DFT results

compound	space group	method	V/N [Å3/atom]	measured
Ca2MgSi2O7 (dicalcium magnesium disilicate)	P-42_1m, tetragonal	vdW-DF-cx	12.8	volume = 12.81 Å³/atom (297 K, diffraction)